rhombohedral La₂GeCl₂ (#166) was studied in revM06, where its calculated band gap E_g equals 1.93 eV.

Within r2SCAN+rVV10, Ti2ZrMoSe8 (P2/m) is found to have a calculated band gap E_g of 0.00 eV.

Within DFT-r2SCAN, trigonal Sn₃SeTe₂ (#164) is found to have a calculated band gap E_g of 0.00 eV.

As measured, unstrained AgGaS2 (I-42d) has a band gap of 2.64 eV (optical absorption edge). chalcopyrite silver gallium sulfide ((100)-plane biaxial strain: +3.6%) was studied in DFT-HSE06, where its calculated band gap E_g equals 2.17 eV.

Within HSE06+D3(BJ), trigonal FeYI (#164) (constrained to the YGaI lattice) is found to have a calculated band gap E_g of 0.00 eV.

Within MVS, monoclinic CoNbHfSi₂ (#12) ((010)-plane biaxial strain: +3%) is found to have a calculated band gap E_g of 0.00 eV.

Au3CuS2 (I41/amd) was studied in LAK, where its calculated band gap E_g equals 0.72 eV.

trigonal InSiTe₃ (#162) ((0001)-plane biaxial strain: +1%) was studied in HSE06+D3, where its calculated band gap E_g equals 1.04 eV.

Sc4InSeS2 (P2/m) was studied in DFT-HSE06, where its calculated band gap E_g equals 0.00 eV.

triclinic HgZn₂Te₃ (#1) (+2.4% uniaxial deformation along [001], cell otherwise fixed) was studied in r2SCANh, where its calculated band gap E_g equals 0.85 eV.

SrVF6 (R-3m) (spins alternating (0001) planes) was studied in DFT-r2SCAN, where its calculated band gap E_g equals 0.82 eV.

trigonal Hg₅CdS₂Te₄ (#156) was studied in vdW-DF3-opt1, where its calculated band gap E_g equals 0.00 eV.

Within N12-SX, orthorhombic Mg₃STe₂ (#44) is found to have a calculated band gap E_g of 3.07 eV.

Within DFT-HSE06, PbZnSSe (P63mc) (remark: doubtful: two programs disagree under PBEsol) is found to have a calculated band gap E_g of 1.57 eV.

monoclinic Al₃GaInSb₅ (#8) ((001)-plane biaxial strain: +0.8%) was studied in DFT-HSE06, where its calculated band gap E_g equals 1.29 eV.

Within HSEsol, Ag12In3Sn (P4/mmm) is found to have a calculated band gap E_g of 0.00 eV.

SrCdS2O8 (R-3) (on the lattice of SrMgS2O8) was studied in DFT-HSE06, where its calculated band gap E_g equals 6.86 eV.

rhombohedral CuCo₃MoTa (#160) was studied in DFT-HSE06, where its calculated band gap E_g equals 0.00 eV.

Within DFT-HSE06, rhombohedral AlZn₂La₄ (#166) is found to have a calculated band gap E_g of 0.00 eV.

Measurements on unstrained MgTiO3 (R-3) find a band gap of 3.7 eV (298 K). Within DFT-r2SCAN, LiNbO3-type magnesium titanate (uniaxial [1-100] strain of +1.5%) is found to have a calculated band gap E_g of 3.87 eV.

Within GW (G0W0@r2SCAN), orthorhombic MgSnPbSe₃ (#44) is found to have a calculated band gap E_g of 0.77 eV.

Within HSE03, Hf3Pd2Al3 (P-62m) is found to have a calculated band gap E_g of 0.00 eV.

trigonal Zn₇PbO₈ (#156) ((0001)-plane biaxial strain: +1.5%) was studied in DFT-HSE06, where its calculated band gap E_g equals 2.28 eV.

RhSb2 (P21/c) (-2.4% uniaxial strain along [100]) was studied in CAM-B3LYP (remark: doubtful), where its calculated band gap E_g equals 2.46 eV.